{"formula": "orthorhombic scandium sesquiselenide (Sc2Se3)", "sg": "Fddd", "case": "+1% biaxial strain in the (001) plane", "xc": "HSE06", "calculated VBM–CBM gap [eV]": 1.48, "experiment": "unstrained Sc2Se3 (Fddd): band gap = 2.13 eV"}
{"formula": "rhombohedral calcium molybdenum tungsten oxide Ca6MoWO12", "sg": "R-3", "case": "+3% uniaxial strain along [11-20], other dimensions held", "xc": "HSE06", "calculated VBM–CBM gap [eV]": 4.08}
{"formula": "tetragonal copper aluminium ditelluride (CuAlTe2)", "sg": "P42/m", "xc": "PET-OMat-S (machine-learned potential)", "second-order elastic constant C11 [GPa]": 10.67, "second-order elastic constant C12 [GPa]": 3.09, "second-order elastic constant C13 [GPa]": 1.88, "second-order elastic constant C33 [GPa]": 23.52, "second-order elastic constant C44 [GPa]": -1.15}
{"formula": "tetragonal MgSn2S2Se", "sg": "I4mm", "xc": "r2SCAN", "ρ [g/cm3]": 4.617, "average nearest-neighbour interatomic distance [Å]": 2.597, "lattice parameter a [Å]": 4.094, "length of lattice vector c [Å]": 17.37, "mean Sn-site bond distance (CN = 6) [Å]": 2.958}
{"formula": "triclinic AgInP2SeS5", "sg": "P1", "xc": "PET-MAD-S 1.6+D3(BJ) (machine-learned potential)", "polycrystalline shear modulus in the Voigt-Reuss-Hill approximation [GPa]": 14.84, "Hill Young's modulus E_H [GPa]": 38.09, "Poisson's ratio (Hill)": 0.283}
{"formula": "rhombohedral AlB3As4", "sg": "R3m", "case": "+1% uniaxial strain along [1-100]", "xc": "MACE-MPA-0 (machine-learned potential)", "elastic strain energy [meV per atom]": 0.579, "uniaxial tensile stress (negative in compression) [GPa]": 1.179}
{"formula": "orthorhombic Sr2ZnPBi", "sg": "Cmc21", "case": "at 4 GPa", "xc": "SOGGA11", "calculated VBM–CBM gap [eV]": 0.00}
{"formula": "cubic Fe-W compound FeW3", "sg": "Fm-3m", "xc": "LDA", "DOS within ~0.2 eV of E_F [states/eV per atom]": 0.647, "avg. Fermi velocity v_F [10⁵ m/s]": 3.114, "spin polarization ratio near the Fermi energy [%]": 25.33, "max. atomic spin moment m_s [μB]": 1.764}
{"formula": "orthorhombic potassium cadmium fluoride KCd2F5", "sg": "Immm", "xc": "PBEsol", "mean atomic volume [Å3/atom]": 14.6}
{"formula": "fluorite-type platinum dialuminide", "sg": "Fm-3m", "case": "+2% uniaxial strain along [111]", "xc": "PBEsol", "mean atomic volume [Å3/atom]": 17.2, "experiment": "unstrained PtAl2 (Fm-3m): volume = 17.20 Å³/atom (diffraction)"}
{"formula": "tetragonal ThCuNO", "sg": "P4/nmm", "xc": "MACE-MPA-0 (machine-learned potential)", "remark": "without LO-TO splitting", "highest Γ-point phonon frequency [cm⁻¹]": 522}
{"formula": "orthorhombic barium chromium oxide BaCr2O4", "sg": "Imma", "xc": "PBEsol", "remark": "not the ground state", "mean atomic volume [Å3/atom]": 13.0, "experiment": "BaCr2O4 (Pmmn): volume = 13.37 Å³/atom (diffraction)"}
{"formula": "Ag2MgGeS4", "sg": "I-42m", "xc": "PBEsol", "mean atomic volume [Å3/atom]": 18.5}
{"formula": "β-indium(II) selenide", "case": "+3.6% shear strain between [1-100] and [11-20]", "xc": "evGW@r²SCAN", "calculated VBM–CBM gap [eV]": 1.54, "experiment": "InSe (P63/mmc): band gap = 1.34 eV (as the energy of the lowest free exciton, at 17 K, by optical absorption, on a single crystal)"}
{"formula": "tetragonal potassium sodium thallium chloride KNaTl2Cl8", "sg": "I-4", "xc": "GLLB-SC", "electron effective mass m* [m0]": 0.71}
{"formula": "hexagonal Ta-Cr-Pt compound TaCrPt6", "sg": "P-6m2", "xc": "PBEsol", "remark": "without LO-TO splitting", "highest Γ-point phonon frequency [cm⁻¹]": 197}
{"formula": "Ba2NbMoO6", "sg": "Fm-3m", "xc": "r2SCAN", "remark": "not the ground state; doubtful", "frequency of the lowest Γ-point optical mode (negative values denote imaginary frequencies) [cm⁻¹]": 116.4}
{"formula": "monoclinic Si4GeSSe9", "sg": "Cm", "xc": "r²SCAN+D3(BJ)", "ρ [g/cm3]": 4.780, "average nearest-neighbour interatomic distance [Å]": 2.435, "lattice parameter a [Å]": 21.86, "b-axis length [Å]": 3.481, "length of lattice vector c [Å]": 8.606, "conventional unit cell angle β [°]": 100.2}
{"formula": "orthorhombic lithium neptunium selenide Li3NpSe4", "sg": "Fmmm", "xc": "PBEsol", "mean atomic volume [Å3/atom]": 20.5}
{"formula": "AsTe", "sg": "Fm-3m", "xc": "r2SCAN", "lattice parameter a [Å]": 5.902, "ρ [g/cm3]": 6.544, "average nearest-neighbour interatomic distance [Å]": 2.951}
{"formula": "Gd3SnS", "sg": "Pm-3m", "xc": "MACE-MPA-0 (machine-learned potential)", "mean atomic volume [Å3/atom]": 28.6}
{"formula": "brannerite-type zinc metavanadate", "case": "-1% uniaxial strain along [001]", "xc": "HSE12", "calculated VBM–CBM gap [eV]": 4.04, "experiment": "unstrained ZnV2O6 (C2/m): band gap = 2.09 eV (powder, diffuse reflectance)"}
{"formula": "monoclinic C14H24Pb2", "sg": "C2/m", "xc": "r²SCAN+rVV10", "calculated smallest direct gap [eV]": 4.513}
{"formula": "orthorhombic zirconium titanium hafnium germanide Zr3TiHf2Ge4", "sg": "Amm2", "xc": "r²SCAN+rVV10", "DOS within ~0.2 eV of E_F [states/eV per atom]": 0.726}
{"formula": "trigonal Li2CdSTe", "sg": "P3m1", "case": "+1.5% biaxial strain in the (0001) plane", "xc": "WC", "mean atomic volume [Å3/atom]": 22.1}
{"formula": "rhombohedral GeSbTe3", "sg": "R3m", "xc": "r²SCAN+rVV10", "DOS within ~0.2 eV of E_F [states/eV per atom]": 0.466}
{"formula": "monoclinic Mg3LuTi2N3O3", "sg": "C2/m", "xc": "r2SCAN", "ρ [g/cm3]": 5.849, "average nearest-neighbour interatomic distance [Å]": 2.109, "lattice parameter a [Å]": 9.728, "b-axis length [Å]": 4.355, "length of lattice vector c [Å]": 6.144, "conventional unit cell angle β [°]": 108.9}
{"formula": "tetragonal Y-Cd-Al compound YCd2Al2", "sg": "I4/mmm", "xc": "PBEsol", "calculated VBM–CBM gap [eV]": 0.00}
{"formula": "tetragonal Mn-Ni compound Mn4Ni5", "sg": "I4/mmm", "xc": "r2SCAN", "remark": "not the ground state; doubtful", "DOS within ~0.2 eV of E_F [states/eV per atom]": 0.985}
{"formula": "tetragonal TiGeO4", "sg": "I-4", "xc": "r2SCAN", "enthalpy of formation [eV atom⁻¹]": -2.49}
{"formula": "RuO4", "sg": "C2/c", "case": "+2% biaxial strain in the (001) plane, other dimensions held", "xc": "r²SCAN+rVV10", "electron effective mass m* [m0]": 2.32}
{"formula": "rhombohedral Cs4CrGeBr12", "sg": "R-3m", "xc": "MACE-MPA-0 (machine-learned potential)", "second-order elastic constant C44 [GPa]": 4.38, "Poisson's ratio (Hill)": 0.278, "longitudinal acoustic velocity (polycrystalline average) [km s⁻¹]": 1.954, "isotropic aggregate V_S [km s⁻¹]": 1.083, "θ_D^el [K]": 107.0}